DFT results

DFT (PBEsol) run on Al2PAs (R-3m) finished: E_form = -0.30 eV per atom
DFT (PBE) run on ZnO (F-43m), at 6 GPa finished: Voigt–Reuss–Hill shear modulus = 35.63 GPa, Hill-averaged Young's modulus = 99.29 GPa, elastic stiffness c11 = 177.0 GPa, elastic stiffness c12 = 144.2 GPa, elastic stiffness c44 = 59.54 GPa; vs lab value: ZnO (P63mc) at ambient pressure: Young's modulus 123 GPa (298 K, isotropic average from single-crystal elastic constants); ZnO (zincite, P63mc) at ambient pressure: shear modulus 46.3 GPa (single crystal, 298 K, constant electric field)
PET-OMat-S (machine-learned potential) run on hexagonal La2O3 (P-3m1) finished: volume per atom = 16.6 A^3/atom; vs lab value: La2O3 (Ia-3): volume 18.62 Å³/atom (diffraction)
GFN1-xTB (tight binding) run on alpha-Sn (Fd-3m), -0.5% biaxial strain in the (001) plane (remark: without LO-TO splitting) finished: highest phonon wavenumber at q = 0 (without LO–TO splitting) = 216 cm-1; vs lab value: Sn (diamond cubic (alpha-Sn), Fd-3m): highest zone-centre phonon 198 cm⁻¹ (film, 300 K, Raman spectroscopy)
r2SCAN meta-GGA run on B2 RuGa finished: dimensionless electron–phonon coupling λel-ph = 0.507, average distance an electron travels between collisions at 300 K = 5.880 nm
DFT (PBEsol) run on rutile-type OsO2, +1% biaxial strain in the (001) plane finished: room-temperature resistivity = 39.9 μΩ cm; vs lab value: unstrained OsO2 (P42/mnm): resistivity 15 μΩ cm (295 K)
DFT-LDA run on Cu2 O1 (Pn-3m), at 4 GPa finished: average electron effective mass = 0.86 m₀; vs lab value: Cu2 O1 (cuprite, Pn-3m) at ambient pressure: electron mass 0.99 m_e (polaron mass, uncorrected)
DFT (PBE) run on rock-salt LiBr finished: Voigt–Reuss–Hill shear modulus = 16.16 GPa, Hill-averaged Young's modulus = 40.10 GPa, elastic stiffness c11 = 42.38 GPa, elastic stiffness c12 = 17.52 GPa, elastic stiffness c44 = 19.26 GPa; vs lab value: shear modulus 15.06 GPa (rock salt, 295 K, Hill average of single-crystal elastic constants, ultrasonic pulse), Young's modulus 37.67 GPa (NaCl structure, polycrystal, 298 K, Voigt-Reuss-Hill average of single-crystal constants, from single-crystal elastic constants), C11 39.4 GPa (rocksalt), C12 18.8 GPa (rock salt, single crystal), C44 19.3 GPa (rocksalt)
PET-OMAD-S (machine-learned potential) run on KNa3I4 (Pm-3m) finished: vt (polycrystal) = 1.449 km/s, θD from elastic constants = 145.5 K
PET-OMAD-S (machine-learned potential) run on hexagonal MoP, -0.5% uniaxial strain along [11-20] finished: strain energy per atom = 0.204 meV per atom, axial stress under uniaxial loading (tensile positive) = -1.006 GPa
HSE06@PBE run on tetragonal SrC2 finished: calculated smallest direct gap = 3.766 eV
DFT (PBE) run on delafossite AgInO2 (R-3m), +1% biaxial strain in the (0001) plane finished: calculated band gap = 0.37 eV; vs lab value: unstrained AgInO2 (R-3m): optical gap 1.9 eV (optical onset)